Simulation summary

TiW2NbO8 in P2/m, monoclinic, ε_biax = +2% in the (010) plane; GGA-PBE; density of states N(E) averaged over approximately E_F ± 0.4 eV: 0.467 states/eV per atom
W2MoS9 in Cmmm, at 0.5 GPa; r²SCAN; density of states N(E) averaged over approximately E_F ± 0.4 eV: 0.547 states/eV per atom
WNiSi in Amm2, at 6 GPa; GGA-PBE; density of states N(E) averaged over approximately E_F ± 0.4 eV: 0.580 states/eV per atom
Si3P4 in I-43d, cubic; revPBE+D3(BJ) (remark: doubtful); density of states N(E) averaged over approximately E_F ± 0.4 eV: 0.232 states/eV per atom
Ta3Si4C5Ge2 in Cm, monoclinic; GGA-PBE; density of states N(E) averaged over approximately E_F ± 0.4 eV: 0.307 states/eV per atom
ordered Al2.5In0.5N2As in Cm, monoclinic, uniaxial strain ε = +2.4% along [001]; GGA-PBEsol; density of states N(E) averaged over approximately E_F ± 0.4 eV: 0.043 states/eV per atom; E_strained − E_unstrained: 1.132 meV/atom; stress along the uniaxial loading direction (positive for tension): 0.212 GPa
ScTaSn2 in Pmn21, orthorhombic; GGA-PBEsol; density of states N(E) averaged over approximately E_F ± 0.4 eV: 0.523 states/eV per atom
TiNb7N8 in Cmmm; r²SCAN; density of states N(E) averaged over approximately E_F ± 0.4 eV: 0.429 states/eV per atom
WPtS2Se2 in Imm2, orthorhombic; r²SCAN; density of states N(E) averaged over approximately E_F ± 0.4 eV: 0.444 states/eV per atom
Pb3C2Ge in Pm, monoclinic; GGA-PBE; density of states N(E) averaged over approximately E_F ± 0.4 eV: 0.212 states/eV per atom
ordered Ta1.5Nb1.5CAs2 in P-3m1, trigonal; GGA-PBE; density of states N(E) averaged over approximately E_F ± 0.4 eV: 0.701 states/eV per atom
FeN in I4/mmm, tetragonal; PW91; density of states N(E) averaged over approximately E_F ± 0.4 eV: 1.124 states/eV per atom; maximum spin magnetic moment on a single atom: 1.972 Bohr magnetons
Zr2WTiO8 in Pm, monoclinic; LDA (remark: doubtful); density of states N(E) averaged over approximately E_F ± 0.4 eV: 0.428 states/eV per atom
Ta5AlC6 in Pmmm, orthorhombic; GGA-PBE; density of states N(E) averaged over approximately E_F ± 0.4 eV: 0.277 states/eV per atom
W3Mo5N8 in P-3m1, at 6 GPa; PW91; density of states N(E) averaged over approximately E_F ± 0.4 eV: 0.384 states/eV per atom
ScTaSbP in P-6m2, hexagonal, uniaxial strain ε = +2.4% along [0001]; LAK; density of states N(E) averaged over approximately E_F ± 0.4 eV: 0.403 states/eV per atom
NbRu3O8 in Cmmm; GGA-PBE; density of states N(E) averaged over approximately E_F ± 0.4 eV: 0.539 states/eV per atom
Zn3O4 in Fd-3m, +1.2% biaxial strain in the (111) plane; GGA-PBEsol; density of states N(E) averaged over approximately E_F ± 0.4 eV: 0.820 states/eV per atom; E_strained − E_unstrained: 2.218 meV/atom; average of the two in-plane principal stresses (tension taken as positive): 2.945 GPa
Nb3TiO8 in P2/m, monoclinic, uniaxial strain ε = +0.75% along [001]; GGA-PBEsol; density of states N(E) averaged over approximately E_F ± 0.4 eV: 0.466 states/eV per atom; E_strained − E_unstrained: 0.263 meV/atom; stress along the uniaxial loading direction (positive for tension): 1.027 GPa
HfNb5N6 in P-6m2, hexagonal, uniaxial strain ε = -1.2% along [11-20]; GGA-PBEsol; density of states N(E) averaged over approximately E_F ± 0.4 eV: 0.236 states/eV per atom; E_strained − E_unstrained: 2.581 meV/atom; stress along the uniaxial loading direction (positive for tension): -6.273 GPa
Mn5Si3 in P63/mcm, +2% uniaxial strain along [11-20], other dimensions held; r²SCAN; density of states N(E) averaged over approximately E_F ± 0.4 eV: 0.967 states/eV per atom
AuGaTe2 in I4/mcm, tetragonal; GGA-PBEsol; density of states N(E) averaged over approximately E_F ± 0.4 eV: 0.526 states/eV per atom
Mn3SnN in R-3m, rhombohedral, ε_biax = +2.4% in the (0001) plane; optB88-vdW; density of states N(E) averaged over approximately E_F ± 0.4 eV: 0.725 states/eV per atom; maximum spin magnetic moment on a single atom: 2.668 Bohr magnetons [experiment: unstrained Mn3SnN (Pm-3m): ordered moment = 2.5 μB (powder, for Mn, 250 K, neutron diffraction)]
InGaNAs in Pm; GGA-PBEsol; density of states N(E) averaged over approximately E_F ± 0.4 eV: 0.109 states/eV per atom
WMo2N3 in P-6m2, hexagonal; revTPSS; density of states N(E) averaged over approximately E_F ± 0.4 eV: 0.447 states/eV per atom
Sc5TiN6 in P-3m1, trigonal; LDA; density of states N(E) averaged over approximately E_F ± 0.4 eV: 0.143 states/eV per atom
Ca4Mg7Zn in Amm2, +2% biaxial strain in the (001) plane; LDA; density of states N(E) averaged over approximately E_F ± 0.4 eV: 0.664 states/eV per atom; average of the two in-plane principal stresses (tension taken as positive): 1.419 GPa
LaYCo6Sn4 in P6/mmm, hexagonal; vdW-DF2 (remark: doubtful); density of states N(E) averaged over approximately E_F ± 0.4 eV: 1.059 states/eV per atom
Ti3Al3C5 in P63/mmc, hexagonal; r²SCAN+SOC; density of states N(E) averaged over approximately E_F ± 0.4 eV: 0.124 states/eV per atom
Hf3Ti4N7 in C2/m, monoclinic; GGA-PBEsol; density of states N(E) averaged over approximately E_F ± 0.4 eV: 0.396 states/eV per atom
HfSn3Te8 in R-3m, rhombohedral; GGA-PBE; density of states N(E) averaged over approximately E_F ± 0.4 eV: 0.644 states/eV per atom
ZrTaWC3 in P-3m1, P-3m1 order with 33% unlike pairs; LDA; density of states N(E) averaged over approximately E_F ± 0.4 eV: 0.321 states/eV per atom